Crystal, Symmetry, Case, Method, Result, experimental value
Li2CuSn, F-43m, -, PET-OMAD-S (machine-learned potential), Hill-averaged shear modulus GH 29.96 GPa; VRH Young's modulus 76.22 GPa; C11 72.89 GPa; C12 47.12 GPa; C44 52.11 GPa; ν (Hill average) 0.272, -
ZnAl2Se4, I-4, -, PET-OMAD-S (machine-learned potential), Hill-averaged shear modulus GH 26.74 GPa; VRH Young's modulus 65.96 GPa; C11 61.10 GPa; C12 27.67 GPa; C13 31.43 GPa; C33 68.85 GPa, -
Ag3Pt, Pm-3m, -, PET-OMAD-S (machine-learned potential), Hill-averaged shear modulus GH 43.10 GPa; VRH Young's modulus 117.6 GPa; highest Gamma-point phonon wavenumber of the calculated cell 187.4 cm-1; alloy formation energy referenced to the Fm-3m phases of platinum and silver 22.27 meV per atom; ν (Hill average) 0.364; isotropic aggregate VP 3.882 km s⁻¹, -
K4Li4TeS3, I4mm, -, GGA-PBEsol, Hill-averaged shear modulus GH 16.15 GPa; VRH Young's modulus 40.15 GPa; highest Gamma-point phonon wavenumber of the calculated cell 416.9 cm-1; alloy formation enthalpy from the P4/nmm parent compounds KLiTe and KLiS 27.62 meV per atom; ν (Hill average) 0.243; isotropic aggregate VP 4.420 km s⁻¹, -
altaite (lead telluride), -, -, PET-OMAD-S (machine-learned potential), Hill-averaged shear modulus GH 19.82 GPa; VRH Young's modulus 50.95 GPa; C11 114.9 GPa; C12 1.93 GPa; C44 8.03 GPa; highest Gamma-point phonon wavenumber of the calculated cell 71.52 cm-1, "shear modulus = 22 GPa (cubic, 293 K, polycrystal average from single-crystal data), Young's modulus = 58 GPa, C11 = 107.2 GPa (altaite, 298 K), C12 = 7.7 GPa (300 K), C44 = 13.43 GPa (single crystal, 303.2 K)"
Sn2NiCo, No. 123, -, PET-OMat-S (machine-learned potential), Hill-averaged shear modulus GH 8.04 GPa; VRH Young's modulus 23.51 GPa; C11 123.9 GPa; C12 90.90 GPa; C13 97.39 GPa; C33 124.5 GPa, -
rhombohedral potassium niobate, -, -, LAK, Hill-averaged shear modulus GH 39.70 GPa; VRH Young's modulus 106.7 GPa; C11 218.7 GPa; C12 78.87 GPa; C13 54.58 GPa, -
AlB2-type TaB2, P6/mmm, -, PET-MAD-S 1.6 (machine-learned potential), Hill-averaged shear modulus GH 200.2 GPa; VRH Young's modulus 474.2 GPa; C11 501.5 GPa; C12 106.2 GPa; C13 158.8 GPa; C33 405.2 GPa, "shear modulus = 228 GPa (powder), Young's modulus = 551 GPa (powder)"
ordered Hf0.25Zr0.75C, No. 221, -, PET-OMAD-S (machine-learned potential), Hill-averaged shear modulus GH 143.1 GPa; VRH Young's modulus 354.5 GPa; highest Gamma-point phonon wavenumber of the calculated cell 545.0 cm-1; alloy formation enthalpy from the Fm-3m parent compounds ZrC and HfC 3.131 meV per atom; ν (Hill average) 0.238; isotropic aggregate VP 7.113 km s⁻¹, -
HAlO2, No. 31, under biaxial strain of +3% in the (001) plane, GGA-PBEsol, Hill-averaged shear modulus GH 129.2 GPa; VRH Young's modulus 298.6 GPa; E_strain 15.28 meV per atom; average in-plane stress (tensile positive) 11.21 GPa; ν (Hill average) 0.155, "unstrained HAlO2 (Pmn21): shear modulus = 145.2 GPa (single crystal, Brillouin scattering)"
ordered Ge0.25Si0.75, No. 156, "ε_[0001] = -1%, uniaxial", GGA-PBEsol, Hill-averaged shear modulus GH 59.05 GPa; VRH Young's modulus 145.4 GPa; C11 178.9 GPa; C12 51.55 GPa; C13 36.04 GPa, -
rock-salt RbCl, Fm-3m, -, GGA-PBE, Hill-averaged shear modulus GH 7.70 GPa; VRH Young's modulus 19.59 GPa; C11 32.16 GPa; C12 5.41 GPa; C44 5.23 GPa, "shear modulus = 7.4 GPa (polycrystal, 298 K), Young's modulus = 21 GPa (cubic, polycrystal, 293 K), C11 = 36.4 GPa (rocksalt), C12 = 6.47 GPa, C44 = 4.65 GPa (NaCl structure, single crystal, 298 K, adiabatic, ultrasonic)"
PdLi2O2, No. 71, -, GGA-PBEsol, Hill-averaged shear modulus GH 46.53 GPa; VRH Young's modulus 120.7 GPa; ν (Hill average) 0.297; isotropic aggregate VP 5.720 km s⁻¹; transverse wave speed cT in a polycrystalline solid 3.074 km s⁻¹, -
ordered In0.5Al0.5P, No. 156, -, GGA-PBEsol, Hill-averaged shear modulus GH 37.00 GPa; VRH Young's modulus 95.44 GPa; C11 128.5 GPa; C12 54.01 GPa; C13 40.72 GPa, -
copper dialuminide, No. 63, -, PET-OMAD-S (machine-learned potential), Hill-averaged shear modulus GH 33.39 GPa; VRH Young's modulus 89.91 GPa; ν (Hill average) 0.346; isotropic aggregate VP 5.557 km s⁻¹; transverse wave speed cT in a polycrystalline solid 2.695 km s⁻¹; θD^el 372.8 K, "CuAl2 (I4/mcm): shear modulus = 41.4 GPa (4.2 K, ultrasonic pulse-echo), Young's modulus = 110 GPa, Poisson's ratio = 0.34, Debye temperature = 402 K (single crystal, from elastic constants, pulse-echo-overlap elastic constants at 4.2 K)"
V2W, No. 227, same cell size and shape as TaV2, PET-MAD-S 1.6 (machine-learned potential), Hill-averaged shear modulus GH 61.63 GPa; VRH Young's modulus 165.3 GPa; C11 279.8 GPa; C12 120.3 GPa; C44 51.82 GPa; ν (Hill average) 0.341, -
ordered InSb0.25P0.75, No. 215, -, PET-OMAD-S (machine-learned potential), "Hill-averaged shear modulus GH 27.67 GPa; VRH Young's modulus 71.39 GPa; highest Gamma-point phonon wavenumber of the calculated cell 297.4 cm-1; alloy formation enthalpy from the F-43m parent compounds InP and InSb 36.98 meV per atom; ν (Hill average) 0.290; hardness (Vickers, empirical estimate) 4.178 GPa", -
CsCl-type CdSc, -, -, PET-OMAD-S (machine-learned potential), Hill-averaged shear modulus GH 29.81 GPa; VRH Young's modulus 78.27 GPa; C11 84.96 GPa; C12 62.13 GPa; C44 55.42 GPa; highest Gamma-point phonon wavenumber of the calculated cell 195.1 cm-1, -
Al2CuTi, No. 160, -, EAM (force field), Hill-averaged shear modulus GH 31.05 GPa; VRH Young's modulus 82.81 GPa; C11 137.3 GPa; C12 68.16 GPa; C13 50.65 GPa; C33 134.3 GPa, -
Nowotny–Juza lithium zinc phosphide, -, pressurized to 12 GPa, GGA-PBEsol, Hill-averaged shear modulus GH 68.45 GPa; VRH Young's modulus 172.1 GPa; C11 192.0 GPa; C12 81.29 GPa; C44 78.87 GPa, -
tetragonal PWO, -, -, GGA-PBEsol, Hill-averaged shear modulus GH 25.11 GPa; VRH Young's modulus 67.74 GPa; C11 114.8 GPa; C12 72.45 GPa; C13 52.75 GPa; C33 95.15 GPa, -
defect chalcopyrite Al2HgSe4, -, -, GGA-PBEsol, Hill-averaged shear modulus GH 20.21 GPa; VRH Young's modulus 51.21 GPa; C11 53.25 GPa; C12 23.81 GPa; C13 30.67 GPa, -
Al4P3N, No. 215, -, PET-OMAD-S (machine-learned potential), "Hill-averaged shear modulus GH 52.08 GPa; VRH Young's modulus 133.4 GPa; highest Gamma-point phonon wavenumber of the calculated cell 513.5 cm-1; alloy formation enthalpy from the F-43m parent compounds AlP and AlN 156.4 meV per atom; ν (Hill average) 0.281; hardness (Vickers, empirical estimate) 7.863 GPa", -
Al3NiPtRh, No. 99, -, PET-OMat-S (machine-learned potential), Hill-averaged shear modulus GH 56.35 GPa; VRH Young's modulus 152.7 GPa; C11 216.4 GPa; C12 143.8 GPa; C13 163.6 GPa; C33 202.2 GPa, -
ZrHf2C2N, No. 164, -, PET-OMAD-S (machine-learned potential), Hill-averaged shear modulus GH 163.2 GPa; VRH Young's modulus 397.9 GPa; C11 446.6 GPa; C12 124.3 GPa; C13 140.9 GPa; C33 419.0 GPa, -
Ge2Si, I41/amd, -, GGA-PBEsol, Hill-averaged shear modulus GH 54.87 GPa; VRH Young's modulus 133.0 GPa; C11 158.6 GPa; C12 23.24 GPa; C13 49.74 GPa, -
Al2RhIr, No. 123, -, MACE-MPA-0 (machine-learned potential), Hill-averaged shear modulus GH 106.5 GPa; VRH Young's modulus 276.8 GPa; C11 381.3 GPa; C12 128.4 GPa; C13 175.1 GPa; C33 348.1 GPa, -
ordered Hf0.5Zr0.5N, No. 160, -, PET-OMat-S (machine-learned potential), Hill-averaged shear modulus GH 74.25 GPa; VRH Young's modulus 195.8 GPa; C11 290.6 GPa; C12 129.1 GPa; C13 118.9 GPa; C33 301.0 GPa, -
fluorite-type ScH2, Fm-3m, -, PET-OMAD-S (machine-learned potential), Hill-averaged shear modulus GH 58.29 GPa; VRH Young's modulus 145.3 GPa; C11 154.6 GPa; C12 66.16 GPa; C44 70.17 GPa; ν (Hill average) 0.247, -
CuAl, No. 194, -, MACE-MPA-0 (machine-learned potential), Hill-averaged shear modulus GH 53.09 GPa; VRH Young's modulus 138.8 GPa; C11 175.2 GPa; C12 81.48 GPa; C13 84.65 GPa; C33 238.5 GPa, CuAl (body-centred orthorhombic): Young's modulus = 138 GPa
ordered Ta0.5Nb0.5N, No. 187, -, PET-OMat-S (machine-learned potential), Hill-averaged shear modulus GH 218.0 GPa; VRH Young's modulus 536.5 GPa; C11 615.7 GPa; C12 192.0 GPa; C13 151.7 GPa; C33 770.8 GPa, -
ordered ScAs0.25P0.75, No. 221, -, PET-OMAD-S (machine-learned potential), Hill-averaged shear modulus GH 56.41 GPa; VRH Young's modulus 138.4 GPa; highest Gamma-point phonon wavenumber of the calculated cell 303.5 cm-1; alloy formation enthalpy from the Fm-3m parent compounds ScAs and ScP 8.160 meV per atom; ν (Hill average) 0.227; isotropic aggregate VP 6.401 km s⁻¹, -